Computed values

## rhombohedral NiCaF6 (space group R-3)
evGW0@r2SCAN results
calculated min. direct gap: 6.401 eV

## rock salt NaBr
GW (G₀W₀@PBE) results
calculated min. direct gap: 6.759 eV
experimental value: band gap = 7.5 eV (rock-salt, approximate)

## tetragonal SnCd2GeP4 (space group I-4)
LDA results
calculated min. direct gap: 0.619 eV

## cubic InSc3N4 (space group Pm-3m), -3% uniaxial strain along [111]
PBEsol results
calculated min. direct gap: 0.438 eV

## Ge3Se4O2 (space group P1), -1.2% biaxial strain in the (010) plane
mBJ results
calculated min. direct gap: 2.292 eV

## trigonal GaSrPO (space group P3m1)
B1WC results
calculated min. direct gap: 2.954 eV

## MgO2 (space group Pa-3), -3% uniaxial strain along [001]
MN15-L results
calculated min. direct gap: 5.705 eV
experimental value: MgO2 (Pa-3): optical gap = 4.41 eV (nanostructure, UV-Vis absorption)

## orthorhombic SeO2 (space group Pmc2_1), +1% uniaxial strain along [010]
HSE06+D3 results
calculated min. direct gap: 5.548 eV

## rhombohedral AlTe (space group R-3m), -0.75% biaxial strain in the (0001) plane
mTASK results
calculated min. direct gap: 3.524 eV

## monoclinic Ac4Se3STe2 (space group Cm), +0.5% uniaxial strain along [010]
HSE06 results
calculated min. direct gap: 3.034 eV

## tetragonal ZrHfN2O (space group I4mm), at 6 GPa
r2SCAN0 results
calculated min. direct gap: 4.329 eV

## orthorhombic SnZrO4 (space group Cmmm), at 4 GPa
AK13 results
calculated min. direct gap: 3.268 eV

## trigonal AlGa5P6 (space group P3m1)
DD-RSH-CAM results
calculated min. direct gap: 2.690 eV

## K2NiF4-type SnBa2O4, +1% uniaxial strain along [110]
r2SCAN results
calculated min. direct gap: 3.749 eV

## hexagonal Zn3S2Te (space group P6_3mc)
HSE06 results
calculated min. direct gap: 1.246 eV

## rhombohedral SnS2 (space group R-3m)
r2SCAN+rVV10 results
calculated min. direct gap: 1.572 eV
experimental value: SnS2 (P-3m1): smallest direct gap = 2.88 eV (optical measurement)